{"compound": "TaSi2C3", "space_group": "Cmc21", "method": "r2SCAN+SOC", "calculated bandgap energy [eV]": 0.00}
{"compound": "Hf2TiTaS2Te5Se", "space_group": "Pm", "method": "HSE12s", "calculated bandgap energy [eV]": 0.00}
{"compound": "Zr4CuGa", "space_group": "P4/mcc", "method": "HSE06", "calculated bandgap energy [eV]": 0.00}
{"compound": "TiV2Se6", "space_group": "C2/m", "system": "two-dimensional crystal, thickness 1 layer", "method": "HISS", "calculated bandgap energy [eV]": 0.00}
{"compound": "In2AlSb3(010) surface", "space_group": "Cmc21", "system": "9.1 Å thick film", "method": "HSE06", "calculated bandgap energy [eV]": 0.00}
{"compound": "GeS", "space_group": "P3m1", "system": "two-dimensional crystal, thickness 1 layer", "method": "HSE06", "calculated bandgap energy [eV]": 3.26, "experimental value": "GeS (Pnma): band gap 1.6 eV (nanostructure, 60 layers, absorption edge)"}
{"compound": "Y2SiSe(001) surface", "space_group": "I41/amd", "system": "8.6 Å thick film", "method": "r2SCAN+SOC", "calculated bandgap energy [eV]": 0.00}
{"compound": "ordered PbSnSe0.5Te1.5", "space_group": "C2/m", "method": "HISS", "calculated bandgap energy [eV]": 0.65}
{"compound": "SrZn2P2(101) surface", "space_group": "I4/mmm", "system": "11.2 Å thick film", "method": "r2SCAN+D4", "calculated bandgap energy [eV]": 1.21, "experimental value": "SrZn2P2 (P-3m1): optical gap 1.7 eV (an indirect gap, at an unstated temperature, from a diffuse-reflectance Tauc plot, on a powder)"}
{"compound": "AuCoS2", "space_group": "R-3m", "method": "HSE12s", "calculated bandgap energy [eV]": 1.58}
{"compound": "ordered PtS0.75Se0.75Te0.5", "space_group": "Cm", "system": "two-dimensional crystal, 2L", "method": "HISS+SOC", "calculated bandgap energy [eV]": 0.27}
{"compound": "AgInTiS3", "system": "film with its surfaces parallel to the (010) planes, ~8 Å thick, indexed on the ordered crystal's axes, outermost In replaced by Hg", "method": "HISS", "calculated bandgap energy [eV]": 0.00}
{"compound": "Sr2InSn(110) surface", "space_group": "Fm-3m", "system": "5.6 Å thick film", "method": "HSE06", "calculated bandgap energy [eV]": 0.00}
{"compound": "ordered Hf0.5Zr0.5Ge", "space_group": "Pmc21", "method": "HISS", "calculated bandgap energy [eV]": 0.00}
{"compound": "ordered Mg0.4Cd0.6S0.6Se0.4(100) surface", "space_group": "Imm2", "system": "8.3 Å thick film", "method": "HISS", "calculated bandgap energy [eV]": 3.17}
{"compound": "CsErS2", "space_group": "R-3m", "method": "HSE06", "calculated bandgap energy [eV]": 0.45}
{"compound": "ordered In0.75Ga0.25P", "space_group": "Pm-3m", "method": "HSE06", "calculated bandgap energy [eV]": 0.00, "experimental value": "In0.75Ga0.25P (P63mc): band gap 1.6 eV (nanostructure, 10 K, photoluminescence assigned to band-to-band emission)"}
{"compound": "ordered Cd0.2Zn0.8S0.6Te0.4", "space_group": "Imm2", "method": "r2SCAN+D3(BJ)-ATM", "calculated bandgap energy [eV]": 1.16}
{"compound": "YScGa(100) surface", "space_group": "P4/nmm", "system": "8.5 Å thick film", "method": "HSE06", "calculated bandgap energy [eV]": 0.00}
{"compound": "Co4Ga3Ge", "space_group": "P4/mmm", "system": "(110) surface, 8.0 Å film", "method": "HSE06", "calculated bandgap energy [eV]": 0.00}
{"compound": "ScAlAs2S8", "space_group": "P-4", "method": "MVS", "calculated bandgap energy [eV]": 2.00}
{"compound": "La2GeS5(100) surface", "space_group": "Pbam", "system": "7.7 Å thick film", "method": "r2SCAN+rVV10", "calculated bandgap energy [eV]": 0.95}
{"compound": "Sc5MnCu4", "space_group": "P4/mmm", "system": "(110) surface, 6.7 Å film", "method": "HSE06", "calculated bandgap energy [eV]": 0.00}
{"compound": "Hg2Zn3Se5", "space_group": "Imm2", "system": "(100) surface, 6.2 Å film", "method": "HSE06", "calculated bandgap energy [eV]": 2.17}
{"compound": "IrRh2In3", "space_group": "Cmmm", "method": "GAM", "calculated bandgap energy [eV]": 0.00}
{"compound": "ordered Cd0.2Hg0.8S0.2Se0.8(100) surface", "space_group": "I-4m2", "system": "4.3 Å thick film", "method": "HISS", "calculated bandgap energy [eV]": 2.27}
{"compound": "ordered AlP0.5As0.5", "space_group": "Pmn21", "method": "PBEsol+D3(BJ)", "calculated bandgap energy [eV]": 1.59}
{"compound": "TaAu5", "system": "film with its surfaces parallel to the (10-10) planes, film thickness ca. 13 Å, Miller–Bravais indices {11-20} in the hexagonal parent, Pd substitution at the outermost Au positions", "method": "HSE06", "calculated bandgap energy [eV]": 0.00}
{"compound": "PtPd4Bi", "system": "(010) film, about 8 Å thick (on the ordered crystal's own axes), with Au for the outermost Pd", "method": "HSE06", "calculated bandgap energy [eV]": 0.00}
{"compound": "BaZn2Sb2", "space_group": "P4/nmm", "system": "(100) surface, 7.6 Å film", "method": "BEEF-vdW", "calculated bandgap energy [eV]": 0.00}
{"compound": "Ge3SiC4", "space_group": "Cm", "system": "(010) surface, 9.8 Å film", "method": "HSE06", "calculated bandgap energy [eV]": 0.00}
{"compound": "Cu2NiAsS4(100) surface", "space_group": "I-42m", "system": "13.0 Å thick film", "method": "HSE06", "calculated bandgap energy [eV]": 0.00}